First-principles data

Task: estimate the DFT-HSE06 result for TiWMoCo [Imm2].
Answer: atomic volume 14.9 A^3/atom

Q: What does DFT-r2SCAN give for Sr2ZrO2S2 [I4/mmm]?
A: The atomic volume is 19.4 A^3/atom.

Q: What does DFT-r2SCAN give for Sn2Ge3 [R3m]?
A: The atomic volume is 27.6 A^3/atom.

Q: What does DFT-PBEsol give for β-ditantalum nitride ([1-100] axis strained uniaxially by +1.2%)?
A: The atomic volume is 13.2 A^3/atom.

Task: estimate the DFT-PBE result for Dy6Co2Sn [Immm].
Answer: atomic volume 25.1 A^3/atom

Q: What does DFT-r2SCAN give for indium germanate [C2/m] (under 9 GPa)?
A: The atomic volume is 12.3 A^3/atom.
Experimentally, In2Ge2O7 (C2/m) at ambient pressure has a volume of 12.54 Å³/atom (diffraction).

Task: estimate the DFT-PBEsol result for BaCu2P2 [I4/mmm] (+3.6% (100) biaxial strain).
Answer: atomic volume 19.6 A^3/atom

Q: What does PET-OMAD-S (machine-learned potential) give for Y3ScO6 [R-3] (+2.25% (10-10) biaxial strain)?
A: The atomic volume is 14.2 A^3/atom.

Q: What does DFT-r2SCAN give for spinel nickel cobalt sulfide (-1% (001) biaxial strain)?
A: The atomic volume is 14.2 A^3/atom.

Task: estimate the DFT-HSE06 result for Mg2Zn3S2Se3 [Imm2] (-1% (010) biaxial strain).
Answer: atomic volume 22.7 A^3/atom

Task: estimate the DFT-r2SCAN result for Sc4As2Se3 [C2/m].
Answer: atomic volume 23.3 A^3/atom

Q: What does MACE-MPA-0 (machine-learned potential) give for Ag5BiO5 [C2/m] (+0.8% biaxial strain in the (001) plane)?
A: The atomic volume is 15.2 A^3/atom.

Task: estimate the PET-MAD-S 1.6+D3(BJ) (machine-learned potential) result for silver dicyanamide [Cmcm].
Answer: atomic volume 13.6 A^3/atom
When AgC2N3 (Pnma) is measured, the volume is 14.53 Å³/atom (diffraction).

Q: What does DFT-r2SCAN give for NaCuCdS2 [P3m1] (under 1.5 GPa)?
A: The atomic volume is 19.5 A^3/atom.

Q: What does PET-OMAD-S (machine-learned potential) give for Li2AlGaSe2Te2 [P1]?
A: The atomic volume is 25.9 A^3/atom.

Q: What does DFT-r2SCAN give for Mg3Pd4Ga2 [P-3m1] (-2.4% (0001) biaxial strain)?
A: The atomic volume is 15.0 A^3/atom.